Simulation summary

Within WC, AsGaInP(11-20) (space group R3m) (4.0 Å thick film) is found to have an ionization energy of 5.3 eV. Within PBE, a neutral V_{N} center in HfN2Ta (space group P-6m2) (36-site supercell) is found to have an avg. 1NN radial relaxation around the defect (+ outward, − inward) of 0.000 Å and a max. displacement of host atoms of 0.074 Å. A Br_{S} center (site 4 of 5) in a sheet of MoS5SeW2 (sublattice concentration 1/15) was studied in WC (remark: doubtful), where its electron affinity (EA) equals 4.4 eV. AlAs2Ga(010) (space group Cm) (11.9 Å thick film) was studied in optB88-vdW (remark: doubtful: it includes the strain energy of another functional's geometry), where its E_surf equals 0.8 J m⁻². Cu2Sb (space group P4/nmm) was studied in revPBE, where its density of electronic states g(E) within roughly 0.2 eV on either side of the Fermi level equals 0.317 states/eV per atom. Within PET-OMat-S+D3(BJ) (machine-learned potential), BaSi2 (space group Pnma) is found to have a heat of formation of -0.4 eV per atom. In experiments on it, the formation enthalpy is -36.6 kcal/mol (298 K). A (0001) film of Co (about 10 Å thick, with Cu for the outermost Co) was studied in PBE, where its density of electronic states g(E) within roughly 0.2 eV on either side of the Fermi level equals 0.838 states/eV per atom, its spin polarisation near the Fermi level equals -59.55 % and its highest spin magnetic moment among all atomic sites equals 1.702 μB. Within HSE06@PBE, Ga3AlO6 (space group Cm) is found to have a calculated VBM–CBM gap of 4.5 eV. When Al0.5Ga1.5O3 (alloy, monoclinic beta, C2/m) is measured, the band gap is 5.15 eV (film, XPS energy loss onset). Within PBE+D3(BJ), a sheet of rhombohedral Sb2Se3 (space group R-3m) (2 layers) is found to have a cleavage energy Ecl of 0.4 J m⁻². Within optB88-vdW, Heusler AlRu2Ti(110) (space group Fm-3m) (8.5 Å thick film) is found to have a density of electronic states g(E) within roughly 0.2 eV on either side of the Fermi level of 0.674 states/eV per atom. AsGa3In2Sb4 (space group Cm) was studied in mBJ, where its calculated largest energy gap near the Fermi level equals 0.508 eV and its calculated HOMO-LUMO gap equals 0.508 eV. Within PET-OMat-S+D3(BJ) (machine-learned potential), AlAsInP (space group Pm) is found to have a ΔH_mix relative to In2PAs (R3m) and Al2PAs (R3m) of 9.870 meV atom⁻¹. Within PBEsol, a neutral Se_{Sb} center (next to 3 Se and 3 Te) in a sheet of BiSb3Se3Te3 (20-atom supercell, referenced to the pure elements) is found to have a formation enthalpy of 1.2 eV. A thin (11-20)-oriented layer of AlO3Y (slab thickness of about 11 Å, indexed in the ordered cell, O atoms nearest the surface replaced with S) was studied in LDA, where its electron affinity (EA) equals 4.4 eV. Within LDA, a 2D slab of Ge4SSe3 is found to have an electron affinity (EA) of 3.6 eV. Al3GaMgO8Zn (space group R3m) was studied in PBE+D3(BJ), where its volume equals 10 Å³ per atom. An In_{Ge} center (site 3 of 5) in Ge5N8Si (space group Pm) (10% In doping) was studied in LDA (remark: doubtful: the moment doesn't fit the electron count, so bands are partly filled on this k-mesh), where its M_tot per cell equals 0.700 μB and its highest spin magnetic moment among all atomic sites equals 0.232 μB. Co3FeMn4Ti4V4 (space group I4mm) was studied in PBEsol, where its magnetic moment equals 0.1 μB per atom. Within HSE06, an As_{O} center in HLaO (space group P4/nmm) (sublattice concentration 1/8) (remark: doubtful) is found to have a calculated largest energy gap near the Fermi level of 1.375 eV, a M_tot per cell of 0.000 μB and a highest spin magnetic moment among all atomic sites of 0.000 μB. MnP-type GeRh(001) (6.5 Å thick film) was studied in rev-vdW-DF2, where its WF equals 4.8 eV. Within LDA, a Sc_{Ti} center in Ge2HfSi2Ti (space group F222) (16.7% Sc doping) is found to have a density of electronic states g(E) within roughly 0.4 eV on either side of the Fermi level of 0.371 states/eV per atom. A neutral Ca_{Cu} center in CaCuF4 (space group I4/mcm) (24-site supercell) was studied in PBE, where its calculated largest energy gap near the Fermi level equals 3.072 eV. GaN2Sc(11-20) (space group R-3m) (4.7 Å thick film) was studied in LDA, where its electron affinity (EA) equals 4.0 eV. Within r²SCAN, a neutral V_{N} center (site 3 of 4) in Ge3N8Si3 (space group C2) (28-atom supercell, referenced to the pure elements) (remark: doubtful) is found to have a formation enthalpy of 4.6 eV. A sheet of Hf2Zr2S5Se3 (space group Cm) (1 layer) was studied in PBE+D3(BJ), where its cleavage energy Ecl equals 0.4 J m⁻². cotunnite-type BaF2(001) (16.0 Å thick film) was studied in PBEsol, where its ionization energy equals 6.8 eV. Within MACE-MPA-0 (machine-learned potential), HfO2S4Sr2Zr (space group C2/m) (remark: doubtful: the cell and its end members may not have kept one structure) is found to have a ΔH_mix relative to Sr2HfZrO6 (I4/m) and Sr2HfZrS6 (I4/m) of 35.94 meV atom⁻¹. Within PBEsol, a Cl_{O} center in thenardite (Na2O4S) (sublattice concentration 1/16) is found to have a M_tot per cell of 1 μB and a highest spin magnetic moment among all atomic sites of 0.147 μB. Within HSE06, Ge substituting for Al (next to 4 P) in Al3P2As (space group P3m1) (1 in 12) is found to have a calculated HOMO-LUMO gap of 0.000 eV. h-MgO(0001) (space group P63/mmc) (12.7 Å thick film) was studied in revPBE+D3, where its calculated VBM–CBM gap equals 3.4 eV. In the lab, bulk MgO (Fm-3m) shows a band gap of 7.7 eV (approximate). Within PBE, a neutral V_{Ti} center (site 4 of 5) in Hf2IrSi8Ti5 (space group Pm) (32-site supercell) is found to have a density of electronic states g(E) within roughly 0.4 eV on either side of the Fermi level of 0.445 states/eV per atom. GaHf (space group P-6m2) was studied in PET-OMat-S (machine-learned potential), where its volume equals 19 Å³ per atom. When GaHf (Pbcm) is measured, the volume is 18.35 Å³/atom (diffraction).